DFT results

| crystal | symmetry | system | observed | theory | result |
|---|---|---|---|---|---|
| palladium | - | - | C44 71.73 GPa (single crystal, 300 K), Poisson's ratio 0.39 (fcc, 298 K, annealed), longitudinal speed of sound 4.599 km/s (298 K, quasi-isotropic), transverse speed of sound 1.958 km/s (298 K, quasi-isotropic), Debye temperature 283 K (calorimetric, low-temperature specific heat) | PBE | elastic constant C44 72.43 GPa; Poisson's ratio (Hill average) 0.370; longitudinal speed of sound in a polycrystal 4.524 km/s; transverse speed of sound in a polycrystal 2.052 km/s; elastic Debye temperature 277.1 K |
| Cu3Au-type GePt₃ | - | - | - | PBEsol | elastic constant C44 65.12 GPa; Poisson's ratio (Hill average) 0.392; longitudinal speed of sound in a polycrystal 4.158 km/s; transverse speed of sound in a polycrystal 1.754 km/s; elastic Debye temperature 239.4 K |
| Al₂O₆SnSr | P4/mmm | - | - | MACE-MPA-0 (machine-learned potential) | elastic constant C44 34.90 GPa; Poisson's ratio (Hill average) 0.361; longitudinal speed of sound in a polycrystal 6.537 km/s; transverse speed of sound in a polycrystal 3.047 km/s; elastic Debye temperature 461.3 K |
| Cu₄Ni | R3̄m | - | - | PET-OMat-S (machine-learned potential) | elastic constant C44 48.95 GPa; Poisson's ratio (Hill average) 0.329; longitudinal speed of sound in a polycrystal 5.108 km/s; transverse speed of sound in a polycrystal 2.579 km/s; elastic Debye temperature 381.1 K |
| CuHf | Pm3̄m | - | - | PBE | elastic constant C44 42.56 GPa; Poisson's ratio (Hill average) 0.409; longitudinal speed of sound in a polycrystal 3.705 km/s; transverse speed of sound in a polycrystal 1.455 km/s; elastic Debye temperature 191.1 K |
| ordered In₀.₅Ga₀.₅Se₀.₅Te₀.₅ | P6̄m2 | - | - | PET-MAD-S 1.6+D3(BJ) (machine-learned potential) | elastic constant C44 9.09 GPa; Poisson's ratio (Hill average) 0.254 |
| Ga5AlP5Sb | P3m1 | on the lattice of Ga5AlAs5Sb | - | PET-OMat-S (machine-learned potential) | elastic constant C44 33.85 GPa |
| Be₃CdS₂Se₂ | P3m1 | - | - | PET-OMAD-S (machine-learned potential) | elastic constant C44 31.61 GPa |
| cesium-I | - | - | C44 1.48 GPa (bcc, single crystal, 78 K), Poisson's ratio 0.295 (bcc, 298 K) | PBE | elastic constant C44 1.36 GPa; Poisson's ratio (Hill average) 0.357 |
| GeO₆Zr₂ | P3̄m1 | - | - | MACE-MPA-0 (machine-learned potential) | elastic constant C44 160.2 GPa; Poisson's ratio (Hill average) 0.347; longitudinal speed of sound in a polycrystal 7.253 km/s; transverse speed of sound in a polycrystal 3.514 km/s; elastic Debye temperature 532.9 K |
| As₃Ga₇N₃P | R3m | - | - | MACE-MPA-0 (machine-learned potential) | elastic constant C44 33.16 GPa |
| Al₂O₆PbZr | P4/mmm | - | - | MACE-MPA-0+D3(BJ) (machine-learned potential) | elastic constant C44 132.4 GPa |
| Fe₂Mn | I4/mmm | - | - | MACE-MPA-0 (machine-learned potential) | elastic constant C44 132.8 GPa; Poisson's ratio (Hill average) 0.218; longitudinal speed of sound in a polycrystal 4.713 km/s; transverse speed of sound in a polycrystal 2.830 km/s; elastic Debye temperature 419.7 K |
| Au | Fm-3m | - | C44 42 GPa (cubic, single crystal, 296.5 K) | PBE | elastic constant C44 28.66 GPa |
| In2AlNSb2 | P3m1 | - | - | MACE-MPA-0 (machine-learned potential) | elastic constant C44 14.35 GPa |
| lithium gallium telluride | R3m | - | - | MACE-MPA-0 (machine-learned potential) | elastic constant C44 9.59 GPa |